Calculated properties

crystal  symmetry  case  theory  remark  volume per atom [Å3/atom]  lab value
C₇H₉N  Fdd2  under an applied pressure of 0.5 GPa  rVV10  -  8.6  C7H9N (Fdd2) at ambient pressure: volume 9.48 Å³/atom (120 K, diffraction)
LaMgPS  R-3m  -  r²SCAN  -  24.6  -
WCo₃Si₅  I-4m2  -  r²SCAN+rVV10  -  13.1  -
Ga₇As₄Sb₃  R3  -  HSE06  -  25.3  -
Pb₃SnSeTe₂S  Fmm2  -  PBEsol  -  29.6  -
triclinic CuWO₄  -  -  r²SCAN  -  11.1  volume 11.02 Å³/atom (diffraction)
Zr₂FeCoNi₂GaAl  Pmm2  -  r²SCAN  -  14.1  -
CoPt2Al4  C2/m  -  PBEsol  -  14.6  -
FeInSi2  Cmcm  -  SevenNet-0 (machine-learned potential)  doubtful: it relaxed to a cell whose proportions differ from the given one's by over 8%  15.5  -
Ba₂CuBr₆  I4/mmm  -  SevenNet-0 (machine-learned potential)  -  30.3  -
MgVO₃  Cmcm  -  r²SCAN  -  13.9  MgVO3 (Cmmm): volume 13.88 Å³/atom (diffraction)
B19 TiPd  Pmma  -  SOGGA  -  14.9  TiPd (Pm-3m): volume 16.08 Å³/atom (diffraction)
C14H10N4O4  P-1  at 0.5 GPa  rVV10  -  9.8  C14H10N4O4 (P-1) at ambient pressure: volume 10.53 Å³/atom (298 K, diffraction)
SiGe4C3  I-42m  +1.5% biaxial strain in the (100) plane  r²SCAN  -  14.4  -
SrLa₂TaO₆  R-3  -  SevenNet-l3i5 (machine-learned potential)  -  16.0  -
Ni2PSb2Cl  P21  -  r²SCAN  -  18.1  -
Ag₃Pd₅  C2/m  ordering with C2/m symmetry, 46% of pairs unlike  r²SCAN  -  15.7  -
CuNiO₂  C2/m  parallel magnetic moments  PBEsol  -  9.3  -
Al₂V₃Mo₂  R-3m  -  HSE12s  -  14.2  -
In₄AlN₅  Cm  -  PET-OMat-S+D3(BJ) (machine-learned potential)  -  14.5  -
BeCu₂SnSe₄  Ama2  -  PET-OMat-S (machine-learned potential)  -  22.2  -
Zn₂MnPN₄  Amm2  -  r²SCAN  -  10.7  -
C  Fd-3m  -  MS2  -  5.6  volume 5.67 Å³/atom (303 K, diffraction)
hexagonal diamond Si  -  -  SCC-DFTB (tight binding)  -  20.4  Si (Fd-3m): volume 20.02 Å³/atom (diffraction)
PdSnSe₄  P2₁/c  -  rev-vdW-DF2  doubtful: it relaxed to a cell whose proportions differ from the given one's by over 8%  24.7  -
PtAgCuAl  Pmmm  -  r²SCAN  -  14.4  -
Ba₂Sr₂TiGeS₈  Pm  -  HSE06  -  27.1  -
NiAgCuAl  Pmmm  (001) plane strained biaxially by +3%  EAM (force field)  doubtful: it relaxed to a cell whose proportions differ from the given one's by over 8%  14.8  -
Ti₄AlN₃ MAX phase  -  (0001) plane strained biaxially by +1.2%  MACE-MPA-0 (machine-learned potential)  -  11.5  unstrained Ti4AlN3 (P63/mmc): volume 11.33 Å³/atom (diffraction)
Hg4ZnSeTe4  I-4m2  -  AM05  -  31.7  -
RbMgSb  P4/nmm  -  PBEsol+D3(BJ)  -  31.3  -
YSO  P1  -  SevenNet-0 (machine-learned potential)  -  18.1  -